formula; symmetry; system; method; remark; result; measured
Ba4NaB3N6; Im-3m, #229; -; r²SCAN; -; "density 4.62 g/cm³; energy above competing phases -39 meV/atom; cohesive energy 5.22 eV/atom"; density = 4.61 g/cm³ (cubic, calculated from X-ray cell)
ordered Sr0.2Ca0.8; P63/mmc, #194; -; r2SCAN+rVV10; the magnetic order is undecided; magnetisation 0.03 T; -
Mg2NiH4; I-42m; -; r²SCAN; -; volume 9.9 Å³ per atom; Mg2NiH4 (C2/m): volume = 9.81 Å³/atom (diffraction)
strontium copper germanide SrCu2Ge; R-3m, #166; wavelength: 633, thickness: 10; GGA-PBEsol; -; "chroma C* 18; share of sunlight that a flat surface absorbs 42 %; share of daylight that a film 10 nm thick passes 47 %; width of the hyperbolic range of photon energy 0.00 eV"; -
cesium beryllium chloride CsBe2Cl5; P31m, #157; -; r2SCAN+rVV10; -; "lowest optical vibration at Γ 59 cm⁻¹; highest vibration at Γ, with the longitudinal shift 749 cm⁻¹"; -
K-Ag-Bi compound K2AgBi; Cmcm, #63; temperature: 600, doping: 19; GGA-PBEsol; -; calculated band gap of the bands used, negative for an overlap 0.84 eV; -
RuP8; C2/m; -; HSE; -; calculated least direct gap 0.69 eV; -
magnesium indium nitride Mg2InN; P63/mmc, #194; -; phonons alone in r2SCAN, at 300 K; -; mean free path of electrons at 300 K in r2SCAN 4.8 nm; -
calcium magnesium bismuth arsenide CaMgBiAs; I4/mmm, #139; -; r2SCAN+rVV10; -; calculated band gap 0.00 eV; -
beryllium fluoride BeF2; P41212, #92; -; r2SCAN+rVV10; -; volume 10.8 Å³ per atom; BeF2 (P6222): volume = 12.43 Å³/atom (diffraction)
Ru2BH; P63/mmc, #194; -; r²SCAN; -; "reflectance at 58.4 nm by TDDFT 36.7 %; reflectance at 30.4 nm by TDDFT 1.42 %; depth of absorption at 58.4 nm by TDDFT 4.4 nm; depth of absorption at 30.4 nm by TDDFT 18.3 nm"; -
rubidium silver phosphide Rb2Ag3P2; P3m1, #156; -; r²SCAN; -; volume 29.3 Å³ per atom; -
lithium tantalum nitride LiTa3N4; Pnnm, #58; -; r²SCAN; -; formation energy -1.37 eV per atom; -
SrHF; P-62m, #189; -; HSE; -; calculated least direct gap 5.81 eV; -
PbZnB2O6; R-3, #148; -; HSE; -; formation energy -1.80 eV per atom; -
ScSr2AsO6; R-3, #148; -; GGA-PBEsol; -; net magnetic moment 0.00 μB per atom; -
CsCl-type CuSc; -; wavelength: 555, thickness: 10; PBEsol, from the optical spectrum; -; plasma energy of the free electrons 5.25 eV; -
ordered K1.5Na0.5BeF4; P-3m1, #164; -; HSE; -; calculated band gap 9.42 eV; -
Cs2GeBrCl3; Cm, #8; -; r2SCAN+rVV10; -; volume 35.0 Å³ per atom; -
strontium magnesium zinc phosphide SrMgZn4P4; P-3m1, #164; -; r²SCAN; -; net magnetic moment 0.00 μB per atom; -
LaIrS3; Cmcm; -; r²SCAN; -; "Debye mean of the sound speeds 3.08 km/s; highest sound speed in any direction 5.75 km/s; lowest sound speed in any direction 2.36 km/s; acoustic impedance of a polycrystal 37.4 MRayl; least lattice thermal conductivity at 300 K by Cahill's model 0.75 W/(m K)"; -
bismuth sulfide Bi2S3; P63mc, #186; -; evGW0; -; calculated band gap 1.44 eV; Bi2S3 (orthorhombic, Pnma): band gap = 1.3 eV
Cs-Ag-Bi compound CsAg2Bi; R-3m, #166; -; r2SCAN+rVV10; -; formation energy -0.10 eV per atom; -
NbO2F; P-6m2, #187; -; GGA-PBEsol; -; calculated band gap 2.24 eV; NbO2F (alloy, Pm-3m): band gap = 3.2 eV
titanium aluminum nitride Ti2AlN; P63/mmc, #194; -; r²SCAN; -; net magnetic moment 0.00 μB per atom; -
modified-fluorite RuO2; -; -; r²SCAN; -; "largest atomic moment 0.57 μB; magnetisation 0.00 T; size of the spin polarisation at Fermi level 0.0 %; lead of parallel spins over the best other order -6 meV per magnetic atom"; -
lutetium silver magnesium chloride LuAgMgCl6; P312, #149; -; r2SCAN+rVV10; -; mean electron effective mass 0.50 electron masses; -
ThTeO5; C2/c, #15; -; an optimally tuned hybrid (PBE-based); -; "tuned share of exact exchange at short range 27.1 %; spread of the Wannier function that it's tuned on 0.94 Å²"; -
Zr-Os-Pb compound Zr6OsPb2; P-62m, #189; -; r²SCAN; -; spin polarisation of the current, negative for the minority spin 0.0 %; -
CrB-type SrGe; Cmcm, #63; -; r²SCAN; -; spin polarisation of the current, negative for the minority spin 0.0 %; -
NaLiF2; R3m; -; r2SCAN+rVV10; without LO-TO splitting; highest zone-center phonon frequency 671 cm⁻¹; -
LuRhSn; P-62m; -; r2SCAN+rVV10; -; formation energy -0.95 eV per atom; -